Simulation summary

[MACE-MPA-0 (machine-learned potential)] trigonal barium gold indium arsenide BaAuInAs2 in P3m1, #156, under uniaxial strain of +3% in the [0001] direction (remark: without LO-TO splitting): highest phonon wavenumber at q = 0 (without LO–TO splitting) = 152 cm-1
[PET-MAD-S 1.6 (machine-learned potential)] 9R lithium metal in R-3m, #166, under uniaxial strain of +2% in the [0001] direction (remark: without LO-TO splitting): highest phonon wavenumber at q = 0 (without LO–TO splitting) = 260 cm-1
[DFT (LDA)] cubic PtCuAl intermetallic in F-43m, #216 (remark: without LO-TO splitting): highest phonon wavenumber at q = 0 (without LO–TO splitting) = 282 cm-1
[DFT-PBEsol] rhombohedral aluminum gallium oxide AlGaO3 in R3c, #161, (11-20)-plane biaxial strain: -1% (remark: without LO-TO splitting): highest phonon wavenumber at q = 0 (without LO–TO splitting) = 720 cm-1
[PET-MAD-S 1.6 (machine-learned potential)] trigonal GaAlAsSb in P3m1, #156 (remark: without LO-TO splitting): highest phonon wavenumber at q = 0 (without LO–TO splitting) = 325 cm-1
[DFT-PBEsol] matlockite PbFCl (remark: without LO-TO splitting): highest phonon wavenumber at q = 0 (without LO–TO splitting) = 288 cm-1
[DFT (LDA)] gallium(III) arsenide, under uniaxial strain of +1.6% in the [110] direction (remark: without LO-TO splitting): highest phonon wavenumber at q = 0 (without LO–TO splitting) = 272 cm-1 [experimental value: unstrained GaAs (F-43m): highest zone-centre phonon = 267.5 cm⁻¹ (zone-centre TO phonon)]
[SevenNet-l3i5 (machine-learned potential)] hexagonal AuNi2Sn intermetallic in P-6m2, #187 (remark: without LO-TO splitting): highest phonon wavenumber at q = 0 (without LO–TO splitting) = 266 cm-1
[DFT (r2SCAN)] fluorite-type magnesium fluoride in Fm-3m, #225 (remark: without LO-TO splitting): highest phonon wavenumber at q = 0 (without LO–TO splitting) = 408 cm-1 [experimental value: MgF2 (P42/mnm): highest zone-centre phonon = 515 cm⁻¹ (polarized Raman scattering at room temperature)]
[MACE-MPA-0+D3(BJ) (machine-learned potential)] monoclinic indium gallium aluminum sulfide In2GaAlS6 in Cm, #8 (remark: without LO-TO splitting): highest phonon wavenumber at q = 0 (without LO–TO splitting) = 374 cm-1
[MACE-MPA-0 (machine-learned potential)] SnGe5N8 in R-3m (remark: without LO-TO splitting): highest phonon wavenumber at q = 0 (without LO–TO splitting) = 727 cm-1
[DFT-PBEsol] cubic calcium nickel tungsten oxide Ca2NiWO6 in Fm-3m, #225 (remark: without LO-TO splitting): highest phonon wavenumber at q = 0 (without LO–TO splitting) = 887 cm-1
[PBE+D3(BJ)] tetragonal CuSn2 intermetallic in I4/mmm, #139 (remark: without LO-TO splitting): highest phonon wavenumber at q = 0 (without LO–TO splitting) = 134 cm-1
[DFT-PBE] alpha-BiB3O6 in C2, +1.5% biaxial strain in the (100) plane (remark: without LO-TO splitting): highest phonon wavenumber at q = 0 (without LO–TO splitting) = 1438 cm-1 [experimental value: unstrained BiB3O6 (C2): highest zone-centre phonon = 1484 cm⁻¹ (single crystal, 300 K, polarized infrared reflectivity)]
[PBEsol+D3(BJ)] trigonal Te in P3121, -2% biaxial strain in the (0001) plane (remark: without LO-TO splitting): highest phonon wavenumber at q = 0 (without LO–TO splitting) = 127 cm-1 [experimental value: unstrained Te (crystalline tellurium (helical chains), P3121): highest zone-centre phonon = 144 cm⁻¹ (Raman spectroscopy)]
[PET-OMat-S (machine-learned potential)] trigonal cadmium metaarsenate in P-31m, #162 (remark: without LO-TO splitting): highest phonon wavenumber at q = 0 (without LO–TO splitting) = 705 cm-1
[MACE-MPA-0 (machine-learned potential)] orthorhombic HfMo intermetallic in Cmmm, #65 (remark: without LO-TO splitting): highest phonon wavenumber at q = 0 (without LO–TO splitting) = 150 cm-1
[DFT-PBEsol] tetragonal Sc2Pd2Pb intermetallic in P4/mbm, #127 (remark: without LO-TO splitting): highest phonon wavenumber at q = 0 (without LO–TO splitting) = 237 cm-1
[DFT-PBE] LiPtCdGa in F-43m (remark: without LO-TO splitting): highest phonon wavenumber at q = 0 (without LO–TO splitting) = 309 cm-1
[MACE-MPA-0 (machine-learned potential)] zirconium diselenide, 2D sheet (remark: without LO-TO splitting): highest phonon wavenumber at q = 0 (without LO–TO splitting) = 236 cm-1
[DFT (LDA)] CsCl-type ruthenium aluminide, under uniaxial strain of -1.5% in the [001] direction (remark: without LO-TO splitting): highest phonon wavenumber at q = 0 (without LO–TO splitting) = 330 cm-1
[DFT (r2SCAN)] half-Heusler yttrium palladium bismuthide (remark: without LO-TO splitting): highest phonon wavenumber at q = 0 (without LO–TO splitting) = 158 cm-1
[DFT-PBE] cubic magnesium tantalum oxide MgTaO3 in Pm-3m, #221 (remark: without LO-TO splitting): highest phonon wavenumber at q = 0 (without LO–TO splitting) = 616 cm-1
[DFT (LDA)] hexagonal tin germanide SnGe in P6_3mc, #186, (11-20)-plane biaxial strain: -1.2% (remark: without LO-TO splitting): highest phonon wavenumber at q = 0 (without LO–TO splitting) = 247 cm-1
[DFT (LDA)] NbC in Fm-3m, on the lattice of HfC (remark: without LO-TO splitting): highest phonon wavenumber at q = 0 (without LO–TO splitting) = 433 cm-1 [experimental value: unstrained NbC (Fm-3m): zone-centre TO phonon = 17 THz (zone-centre optical mode, TO and LO not distinguished)]
[PET-OMat-S (machine-learned potential)] Hg4SSe3 in P3m1, on the lattice of Cd4SSe3 (remark: without LO-TO splitting): highest phonon wavenumber at q = 0 (without LO–TO splitting) = 239 cm-1
[PET-MAD-S 1.6 (machine-learned potential)] LaRhSi3 in I4mm, +3.6% shear strain between [100] and [001] (remark: without LO-TO splitting): highest phonon wavenumber at q = 0 (without LO–TO splitting) = 341 cm-1
[DFT-PBEsol] trigonal lanthanum lutetium oxide in P3m1, #156, under uniaxial strain of +2% in the [0001] direction (remark: without LO-TO splitting): highest phonon wavenumber at q = 0 (without LO–TO splitting) = 508 cm-1
[DFT-PBEsol] hexagonal GeSnO4 in P6_3mc, #186, keeping the GeTiO4 lattice (remark: without LO-TO splitting): highest phonon wavenumber at q = 0 (without LO–TO splitting) = 1169 cm-1
[PBE+D3(BJ)] InGaN2 in R3m (remark: without LO-TO splitting): highest phonon wavenumber at q = 0 (without LO–TO splitting) = 632 cm-1
[GFN1-xTB (tight binding)] orthorhombic SiGe in Pmma, #51, (100)-plane biaxial strain: -3% (remark: without LO-TO splitting): highest phonon wavenumber at q = 0 (without LO–TO splitting) = 448 cm-1 [experimental value: Si0.5Ge0.5 (diamond-type random alloy, Fd-3m): highest zone-centre phonon = 490 cm⁻¹ (film, 300 K, Raman scattering)]
[MACE-MPA-0+D3(BJ) (machine-learned potential)] orthorhombic Ti2N2ClBr in Pmm2, #25, (001)-plane biaxial strain: -1.5% (remark: without LO-TO splitting): highest phonon wavenumber at q = 0 (without LO–TO splitting) = 629 cm-1